With r²SCAN, we obtain for lithium hexahydridoplatinate(IV) [Fm-3m, no. 225] an energy required to liberate one H2 molecule of 0.40 eV per molecule and a first-stage gravimetric H2 release capacity of 0.94 %.
With r²SCAN, we obtain for calcium zirconium borate [R-3, no. 148] a volume of 11 Å^3/atom.
Calculations on Ca3Ge [Pm-3m, no. 221] with r²SCAN yield a volume of 28 Å^3/atom.
Calculations on Ti3AlN [Pm-3m] with r²SCAN yield a volume of 14 Å^3/atom.
Experimentally, TlTaS3 (Pnma) has a band gap of 0.78 eV (chain structure of edge-sharing double octahedra, powder, optical measurement). With HSE06+D3, we obtain for TlTaS3 [Pnma, no. 62] a computed E_g^dir of 0.74 eV, a crystal density of 7.28 g/cc and a ΔE vs. competing phases of -10 meV atom⁻¹.
Calculations on Zn3Al2Se6 [R3, no. 146] with r²SCAN yield a crystal density of 4.56 g/cc, a ΔE vs. competing phases of 21 meV atom⁻¹ and an E_coh per atom of 3.35 eV/atom.
With r²SCAN, we obtain for the (021) surface plane of Y2FeCo2 [Cmce, no. 64] a surface energy σ of 1.4 J/m2.
With r²SCAN, we obtain for UZrC2 [R-3m, no. 166] a heat of formation of -0.6 eV/atom.
Calculations on the (110) surface plane of MgRh2Sn [Fm-3m, no. 225] with r²SCAN yield a surface energy σ of 1.4 J/m2.
With r²SCAN+DMFT at 600 K with a fixed double counting, we obtain for TiMnPt2 [P4/mmm, no. 123] (double counting: fixed, bands: r2scan, kelvin: 600) a share of the density of states projected onto magnetic ions at the poorer gap edge in dynamical mean-field theory (0 if there is no gap or a wide band sets it) of 0.00 % and a mean long-time local moment on manganese in dynamical mean-field theory of 3.80 μB.
Calculations on the (10-12) surface plane of Mo2Mn3Si [P63/mmc, no. 194] with r²SCAN yield an electron work function of 3.9 eV.
With r²SCAN, we obtain for Y3ScO6 [Ia-3, no. 206] a shear modulus of elasticity of 69 GPa and an elastic modulus of 181 GPa.
Calculations on AgCr5S8 [Cm, no. 8] with r²SCAN yield a crystal density of 3.89 g/cc, a ΔE vs. competing phases of 51 meV atom⁻¹ and an E_coh per atom of 4.05 eV/atom.
With r²SCAN, we obtain for KCu4S3 [P4/mmm, no. 123] a bulk modulus B of 53 GPa.
Measurements on Ba3Te4O11 (P-1) find a volume of 18.23 Å³/atom (diffraction). With r²SCAN+rVV10, we obtain for Ba3Te4O11 [P-1] a volume of 18 Å^3/atom.
With r²SCAN, we obtain for Sc4ZnS2 [Cmcm] a shear modulus of elasticity of 46 GPa and an elastic modulus of 117 GPa.
With r²SCAN, we obtain for HfCuSiAs [P4/nmm, no. 129] a crystal density of 9.03 g/cc, a ΔE vs. competing phases of 12 meV atom⁻¹, an E_coh per atom of 5.04 eV/atom and a D(E_F) of 0.15 per eV per atom.
Calculations on LiPbCl3 [R3c, no. 161] with HSE yield a computed band gap of 5.0 eV.
With HSE, we obtain for NaGdTi2O6 [Pmn21, no. 31] a computed band gap of 4.0 eV.
With HSE, we obtain for Bi2ZnO5 [Pbca, no. 61] a computed E_g^dir of 1.40 eV.
Measurements on SrMoO4 (I41/a) find a formation enthalpy of -1561.1 kJ/mol (298 K). With r²SCAN+U, we obtain for scheelite-type SrMoO4 [I41/a] a heat of formation of -2.7 eV/atom.
With r²SCAN, we obtain for ThNi2Ge2 [I4/mmm, no. 139] a heat of formation of -0.7 eV/atom.
Measurements on YAsO4 (I41/amd) find a bulk modulus of 142 GPa (zircon, powder, 300 K, high-pressure XRD). Calculations on chernovite (yttrium arsenate) with r²SCAN yield a bulk modulus B of 140 GPa.
With r²SCAN+rVV10, we obtain for TiAsTe [Immm, no. 71] a bulk modulus B of 93 GPa.
Calculations on KCrF3 [I4/mcm] with r²SCAN+U yield a crystal density of 3.35 g/cc and a ΔE vs. competing phases of 47 meV atom⁻¹.
With r²SCAN, we obtain for the (221) surface plane of Ca3InN [Pm-3m, no. 221] a surface energy σ of 0.8 J/m2.
Calculations on Rb2K4Zn2O5 [P42/mnm, no. 136] with r²SCAN+rVV10 yield a crystal density of 3.42 g/cc, a ΔE vs. competing phases of 1 meV atom⁻¹ and an E_coh per atom of 3.22 eV/atom.
With r²SCAN, we obtain for BeSiP2 [I-42d] a heat of formation of -0.5 eV/atom.
Calculations on Ni4CuGa3 [P4/mmm, no. 123] with PBEsol+DMFT at 600 K with a fixed double counting, paramagnetic yield an energy gap from paramagnetic DMFT of 0.0 eV, a ratio of the DMFT effective mass to the band mass of 1.32, a DMFT electronic specific heat coefficient per formula unit of 14.8 mJ/(mol K²), a maximum instantaneous local moment along a single axis (DMFT) of 0.97 μB and a largest long-time local moment (z component, paramagnetic DMFT) of 0.06 μB.
With r²SCAN, we obtain for PtTe5 [P-3m1, no. 164] a crystal density of 7.37 g/cc, a ΔE vs. competing phases of 64 meV atom⁻¹, an E_coh per atom of 2.99 eV/atom and a D(E_F) of 0.03 per eV per atom.
With r²SCAN, we obtain for Hf4Fe4Ge7 [I4/mmm] a net magnetization of 0.0 μ_B/atom.
Calculations on Y3Zn2Ga9 [Immm, no. 71] with r²SCAN yield a shear modulus of elasticity of 46.3 GPa and an elastic modulus of 117 GPa.